Benchmark for Cr2S3 (R-3)

### Lattice constant c
| source | value | notes |
|---|---|---|
| LDA | 15.96 Å | calculated |
| PBEsol | 16.26 Å | calculated |
| measured | 16.67 Å | - |

### Lattice constant a
| source | value | notes |
|---|---|---|
| LDA | 5.673 Å | calculated |
| PBEsol | 5.787 Å | calculated |
| measured | 5.94 Å | - |
| measured | 5.939 Å | rhombohedral |
| measured | 5.937 Å | β (hR10) |
| measured | 5.936 Å | powder, X-ray diffraction |

### Band gap
| source | value | notes |
|---|---|---|
| B3LYP | 1.66 eV | calculated |
| HSE06 | 1.27 eV | calculated |
| PBEsol | 0.25 eV | calculated |
| r2SCAN | 0.77 eV | calculated |
| LDA | 0.00 eV | calculated |
| AM05 | 0.18 eV | calculated |
| PW91 | 0.34 eV | calculated |
| PBE | 0.24 eV | calculated |
| measured | 0.98 eV | powder, UV-Vis absorption |

### Density
| source | value | notes |
|---|---|---|
| PBEsol | 4.227 g/cm³ | calculated |
| LDA | 4.484 g/cm³ | calculated |
| measured | 3.77 g/cm³ | rhombohedral |
| measured | 3.92 g/cm³ | rhombohedral, theoretical density |
| measured | 3.922 g/cm³ | rhombohedral, x-ray |

### Highest zone-center phonon (calculated without LO-TO splitting)
| source | value | notes |
|---|---|---|
| MACE-MPA-0 (machine-learned potential) | 298.9 cm⁻¹ | calculated |
| LDA | 382.8 cm⁻¹ | calculated |
| measured | 363.5 cm⁻¹ | powder, Raman |